Measurements on SbSBr (Pnma) find a band gap of 2.2 eV. At the PBEsol+D3(BJ) level, SbSBr [Pnma] shows a calculated VBM–CBM gap of 1.56 eV.